First-principles data

r2SCAN+D3(BJ) run on BiHBr2 [P6_3/mmc] (remark: without LO-TO splitting) finished: ω_max(Γ) = 787 1/cm
PET-MAD-S 1.6 (machine-learned potential) run on MgHg5Se4Te2 [P3m1], (0001) biaxial strain, ε = +2% (remark: without LO-TO splitting) finished: ω_max(Γ) = 249 1/cm
HSE06 hybrid DFT run on MgYZn2Al [I-4m2] (remark: without LO-TO splitting) finished: ω_max(Γ) = 291 1/cm
r2SCAN meta-GGA run on Mg2CdSe2Te [Cmc2_1], uniaxial [100] strain of -2% (remark: without LO-TO splitting) finished: ω_max(Γ) = 291 1/cm
MACE-MPA-0 (machine-learned potential) run on HfTiOS [R3m] (remark: without LO-TO splitting) finished: ω_max(Γ) = 303 1/cm
r2SCAN meta-GGA run on InGaAlBSb4 [I-4] (remark: without LO-TO splitting) finished: ω_max(Γ) = 500 1/cm
MACE-MPA-0+D3(BJ) (machine-learned potential) run on In3Ga2P2Sb3 [R3m] (remark: without LO-TO splitting) finished: ω_max(Γ) = 325 1/cm
DFT (PBEsol) run on Ba2AuAs [Fm-3m] (remark: without LO-TO splitting) finished: ω_max(Γ) = 107 1/cm
r2SCAN meta-GGA run on Al2In2N2PAs [Pmm2], +1% biaxial strain in the (100) plane (remark: without LO-TO splitting) finished: ω_max(Γ) = 544 1/cm
HSE06 hybrid DFT run on silicon dioxide [P6_322], uniaxial [0001] strain of +2.4% (remark: without LO-TO splitting) finished: ω_max(Γ) = 1214 1/cm; vs experimental value: unstrained SiO2 (rutile (stishovite), P42/mnm): highest zone-centre phonon 967 cm⁻¹ (Raman scattering)
r2SCAN meta-GGA run on Sc2Pd3Pt [R-3m], using the Sc2Co3Pt cell parameters (remark: without LO-TO splitting) finished: ω_max(Γ) = 463 1/cm
PET-OMAD-S (machine-learned potential) run on YSc4GaN6 [P-3m1] (remark: without LO-TO splitting) finished: ω_max(Γ) = 648 1/cm